[HSE06@PBE] Bi2Sb2Se3Te3 (Cm): calculated widest DOS gap near the Fermi level EF = 0.272 eV, calculated E_LUMO − E_HOMO = 0.272 eV
[PET-OMat-S+D3(BJ) (machine-learned potential)] InGa2AlO6 (R3), neutral H interstitial, 40-atom cell, from the pure elements: formation enthalpy = 0.97 eV
[PBEsol] ordered Cd0.5Hg0.5Te (Pmc2_1), (1 1 0) facet, 11.9 Å thin film: conduction band minimum below the vacuum level = 4.32 eV
[PBE] ScAu3 (P63/mmc), (0001) surface, 12.0 Å film: average nearest-neighbor distance = 2.885 Å, film thickness (nucleus to nucleus) = 9.642 Å, separation of the closest pair of atoms = 2.844 Å
[r²SCAN] ZnTe: atomic volume = 28.6 Å3/atom [lab value: volume 28.22 Å³/atom (diffraction)]
[HSE06@PBE] ordered Ga0.2Al0.8As (Imm2), (1 0 0) facet, 8.1 Å thin film: IP = 5.69 eV
[r2SCAN+rVV10] Zr2Hf2C3N (R-3m), (11-20) facet, 6.5 Å thin film: DOS within ~0.2 eV of EF = 0.305 states/eV per atom
[r²SCAN] SnZrSe4, antimony-for-tin substitution in a sheet, 1 in every 6 substituted: ΔE_sub = 0.45 eV